Y3InC (Pm-3m): calculated and measured properties

Lattice constant a: calculated: r2SCAN 4.919 Å; PBEsol 4.865 Å | lab: 4.902 Å (single crystal, single-crystal diffraction)